First-principles data

compound	space group	case	method	remark	volume [Å³ per atom]	experimental value
NbAlC	P4/nmm	-	SevenNet-0 (machine-learned potential)	-	13	-
gallium antimonide-I	-	-	LAK	-	31	-
rock-salt tantalum carbide	Fm-3m	-	SCAN	-	11	volume = 11.04 Å³/atom (diffraction)
cubic SrF2	Fm-3m	at 10 GPa	SCAN	-	15	SrF2 (Fm-3m) at ambient pressure: volume = 16.26 Å³/atom (diffraction)
In2BP3	I-4m2	-	GGA-PBE	-	21	-
C15 Rh2La	-	-	LDA	-	18	volume = 18.49 Å³/atom (diffraction)
TiSiC2	P3m1	-1% uniaxial strain along [1-100]	MACE-MPA-0 (machine-learned potential)	-	12	-
AuCuGe2	P-3m1	-	GGA-PBE	-	18	-
L12 Ag3Au	-	-	GGA-PBEsol	-	17	-
LiF	Fm-3m	at 1.5 GPa	PBE+D3	-	8	LiF (Fm-3m) at ambient pressure: volume = 8.17 Å³/atom (diffraction)
TiMo	Cmmm	-	EAM (force field)	doubtful: it relaxed to a cell whose proportions differ from the given one's by over 8%	17	-
marcasite-type RuAs2	Pnnm	-1.5% biaxial strain in the (100) plane	PET-OMat-S (machine-learned potential)	-	17	unstrained RuAs2 (Pnnm): volume = 16.61 Å³/atom (diffraction)